Formula; Space group; System; Functional; Remark; Result; observed
Mg2Lu2O5; P63/mmc; -; MACE-MPA-0 (machine-learned potential); -; lowest zone-center optical phonon frequency (negative if imaginary) 36.18 1/cm; -
AgCa2AlTe4; I-42m; -; MACE-MPA-0 (machine-learned potential); -; ΔHf -0.86 eV/atom; -
HfGe2SiO8; Cmmm; -; AM05; -; hole effective mass (harmonic mean over directions) 1.723 m0; -
ZrPdSi; Pnma; +1.5% biaxial strain parallel to (001); r2SCAN+D3(BJ); -; "strain energy per atom 7.266 meV/atom; average in-plane stress (tensile positive) 4.682 GPa"; -
LiNGeO; R-3; -; r²SCAN; -; V/N 13.4 Å^3/atom; -
CTe2; Pbcn; under an applied pressure of 2 GPa; HISS; doubtful: it includes the strain energy of another functional's geometry; ΔH relative to P42/mnm -29.48 meV/atom; -
Co4Cu3; I4/mmm; -3% [100] uniaxial strain, lateral dimensions fixed; r²SCAN; -; magnetization M 0.99 μ_B/atom; -
Cd2Hg4S3Se3; P3m1; -; Stillinger-Weber (force field); -; B0 59 GPa; -
Ti3Si4C7; R3m; under an applied pressure of 4.5 GPa; HSE06; -; computed band gap Eg 1.52 eV; -
TiNbRh2Cu; Ama2; -; HSE06; -; computed band gap Eg 0.00 eV; -
hP12-WB2; -; -; r²SCAN; -; "lattice parameter along the a axis 3.010 Å; unit-cell edge length c 13.97 Å; ρ_calc 12.45 g/cm³; mean NN distance 1.936 Å"; "a = 2.981 Å (powder, 300 K, X-ray diffraction); WB2 (hexagonal): density 12.75 g/cm³"
Cu2AlBSe4; I-4; -; r²SCAN; without LO-TO splitting; ω_max(Γ) 541 1/cm; -
Sc3Ni4Zn2; C2/m; -; GGA-PBEsol; -; "density of states within about 0.2 eV of the Fermi energy 0.571 states/eV per atom; Voigt–Reuss–Hill shear modulus 41.56 GPa; Young's modulus E in the Hill approximation 111.8 GPa; ν (Hill average) 0.344; polycrystalline longitudinal elastic wave velocity vl 5.217 km/s; vt (polycrystal) 2.541 km/s"; -
ScInTe3; Cmc21; -1.5% [100] uniaxial strain; r2SCAN+D3(BJ); -; computed band gap Eg 0.72 eV; -
KYbO2; R-3m; at the lattice parameters of RbYbO2; SCAN+rVV10; -; electron band mass 0.43 m0; -
Tl4SSe; C2/m; -; LDA; -; density of states within about 0.2 eV of the Fermi energy 0.094 states/eV per atom; -
CoNiPt2; Pmmm; Pmmm order with 17% unlike pairs; WC; -; magnetization M 0.81 μ_B/atom; -
Sc2TaCo; Imm2; +2% biaxial strain parallel to (010); LDA; -; "density of states within about 0.2 eV of the Fermi energy 1.045 states/eV per atom; Fermi velocity averaged over the Fermi surface 2.364 10⁵ m/s"; -
Mg3NbAu4; P4/mmm; -; GGA-PBEsol; -; B0 113 GPa; -
SrB2F8; P-3m1; -; r2SCAN+rVV10; -; V/N 12.3 Å^3/atom; SrB2F8 (Pbca): volume 11.90 Å³/atom (200 K, diffraction)
ordered InP0.375Sb0.625; C222; -; GGA-PBEsol; -; density of states within about 0.4 eV of the Fermi energy 0.422 states/eV per atom; -
Cd5PbS5Te; P3m1; -; MACE-MPA-0 (machine-learned potential); -; ΔHf -0.54 eV/atom; -
Li2MgI4; Cmmm; -; PET-OMAD-S+D3(BJ) (machine-learned potential); -; V/N 27.0 Å^3/atom; -
VCo4Ge6; I-42m; -; r²SCAN; -; "electron spin polarization in an energy window around EF 38.24 %; highest spin moment of any atom 2.553 μB"; -
C2H4N2Te2; P21/c; -; PBEsol+D3; -; computed band gap Eg 1.00 eV; -
Ti4WCu3; P4/mmm; -3% biaxial strain parallel to (100); EAM (force field); -; V/N 15.0 Å^3/atom; -
KYIn2Cl6; R3; +1.5% shear strain between [1-100] and [0001]; DD-RSH-CAM; -; computed band gap Eg 5.83 eV; -
stannite Cu2HgSnS4; -; -1.5% [100] uniaxial strain; GAM; -; V/N 22.9 Å^3/atom; -
ordered CuSn0.5Si0.5P2; C2; -; N12; -; computed band gap Eg 0.00 eV; -
Ta5Sb; Cmmm; -; GGA-PBEsol; -; ΔHf -0.05 eV/atom; -
NiCo3Ag3Cu; P-4m2; -; GGA-PBEsol; -; ΔHf 0.35 eV/atom; -
ScGe2; Cmcm; sheared by +1.12% between the [100] and [001] axes; r²SCAN; -; "mean NN distance 2.669 Å; shortest Sc nearest-neighbour distance 2.783 Å; longest Sc–X distance (X = first-shell neighbor) 3.073 Å"; -